DFT results

Within HISS, orthorhombic Ca4ZnCu5In2 in #38 is found to have a theoretical E_gap of 0.0 eV.
tetragonal FeTi2Ga2 in #127 (ε_biax = -3% in the (001) plane) was studied in PBEsol+DMFT, where its long-time d-shell moment in the paramagnet (maximum over sites) equals 0.887 μ_B, its maximum short-time (τ = 0) d-shell moment equals 1.974 μ_B and its quasiparticle mass renormalisation equals 1.844.
orthorhombic NiAu8In5 in #38 was studied in r2SCAN, where its density ρ equals 13.91 g/cc, its average nearest-neighbor distance ⟨d_NN⟩ equals 2.814 Å, its lattice constant a equals 4.430 Å, its cell parameter along the b axis equals 3.297 Å, its c equals 36.09 Å and its mean Au-site bond distance (CN = 12) equals 3.008 Å.
Within PBEsol, Na9PTe3 in Pm-3m is found to have a B_0 of 22 GPa.
monoclinic NaIn2Br3 in #15 (C2 ordered phase, 56% dissimilar pairs) was studied in r2SCAN, where its energy relative to the Immm ordering equals 4.188 meV atom⁻¹.
Experimentally, CrAu4 (Au4X structure, I4/m) has an ordered moment of 3.2 μB (for Cr, literature magnetic measurement). tetragonal CrAu4 in #87 (spiral order, spins rotating in 120° steps) was studied in HSE06, where its DOS near E_F (about ±0.4 eV) equals 0.271 states/eV per atom, its highest spin moment of any atom equals 3.907 μ_B and its relative energy (ferromagnetic start = 0) equals -41.35 meV per Cr atom.
CdGa4Sb4Se in R3m (-0.8% biaxial strain in the (0001) plane) was studied in N12, where its strain energy per atom equals 1.520 meV atom⁻¹ and its average in-plane stress (σ_xx + σ_yy)/2 (tensile > 0) equals -0.908 GPa.
tetragonal YIrFeB2 in #119 was studied in MVS, where its DOS near E_F (about ±0.2 eV) equals 0.355 states/eV per atom.